Compound, Symmetry, System, Theory, Remark, Magnetic moment per atom [μ_B/atom], experimental value
TiPS3, R-3, "(0001) plane strained biaxially by +2%, remaining dimensions unchanged", DFT (LDA), -, 0.1, -
MnFe3Co2Ni2, Fmmm, under biaxial strain of +1% in the (001) plane, DFT-PBE, -, 2.1, -
calcite-type FeCO3, -, "(11-20) plane strained biaxially by +2%, remaining dimensions unchanged", DFT-r2SCAN, -, 0.8, -
MnFe2Al, I4/mmm, -, DFT (LDA), -, 0.3, MnFe2Al (Fm-3m): saturation moment per atom 0.33 μB (spontaneous magnetisation)
VBr2, P-3m1, -, PBE+U, not the ground state, 1.0, -
Cu2MnTlF7, C2/c, -, PBE+U, -, 0.0, -
Mg3NiO4, Pm-3m, -, DFT (LDA), not the ground state; doubtful, 0.0, -
Fe3Ni, Pm-3m, cell parameters taken from Fe3Pd, WC, -, 2.2, -
VNiSi, F-43m, under biaxial strain of +3% in the (111) plane, DFT-PBE, -, 0.3, -
GdCo2SnGe, I4mm, -, DFT-PBE, -, 1.4, -
V3O4, Fd-3m, -, DFT-PBE, not the ground state, 0.3, -
CoAuCu, P3m1, -, rSCAN, -, 0.0, -
Mn2NiAuSb2, R3m, -, DFT-PBEsol, -, 1.5, -
Mn2FeNi, P4/mmm, -, DFT-PBE, -, 1.9, -
GdRh3B, Pm-3m, "-3.6% strain along the [001] axis, no transverse cell relaxation", DFT-PBE, -, 1.4, "unstrained GdRh3B (cubic perovskite, Pm-3m): saturation moment per atom 1.374 μB (ceramic, 2 K, isothermal magnetisation)"
MnFePt2, I-4m2, -, DFT-PBE, not the ground state, 1.8, -
CuMn2InTe4, I-42m, -, rSCAN, -, 0.0, -
CuFePt2F12, P-1, -, HSEsol, -, 0.3, -
NiCo2Ag, P4/mmm, -, DFT-PBE, -, 1.0, -
VHfS4, C2/m, -, rVV10, -, 0.2, -
crednerite (CuMnO2), -, sheared by +1.8% between the [001] and [010] axes, DFT-PBE, not the ground state, 1.0, -
CuCoMnGe2, Pmma, -, DFT-PBE, -, 0.0, -
Sb2RuCoO6, P4mm, -, r²SCAN+rVV10, -, 0.4, -
Li3Mn3SbO8, C2/m, under biaxial strain of +1.2% in the (001) plane, DFT-PBEsol, -, 0.2, -